Computed values

YbMg2Sb2 (P-3m1, trigonal), +1.5% biaxial strain in the (0001) plane by PET-OMat-S (machine-learned potential) (remark: doubtful: it relaxed to a cell whose proportions differ from the given one's by over 8%) -> atomic volume 27.4 Å³ per atom; vs lab value: unstrained YbMg2Sb2 (P-3m1): volume = 28.24 Å³/atom (diffraction)
nickel(II) tungstate (P2/c, monoclinic), +3% uniaxial strain along [100] by DFT (r2SCAN) (remark: not the ground state) -> atomic volume 10.7 Å³ per atom; vs lab value: unstrained NiWO4 (P2/c): volume = 10.65 Å³/atom (diffraction)
Ga4PAsSb2 (I-4, tetragonal) by DFT (LDA) -> atomic volume 24.1 Å³ per atom
InGaS3 (R-3), -0.75% uniaxial strain along [0001] by MACE-MPA-0 (machine-learned potential) -> atomic volume 20.6 Å³ per atom
Pt2Al3 (P-3m1, trigonal), at 4 GPa by PET-OMat-S (machine-learned potential) -> atomic volume 15.9 Å³ per atom
B3 beryllium selenide by PET-OMAD-S (machine-learned potential) -> atomic volume 16.9 Å³ per atom
Pd2Au3Cu2Si3 (P2/m), -1.6% uniaxial strain along [010] by DFT (PBEsol) -> atomic volume 15.1 Å³ per atom
CoNiAl2 (P4/mmm, tetragonal), +2.4% biaxial strain in the (100) plane by DFT (PBEsol) -> atomic volume 11.8 Å³ per atom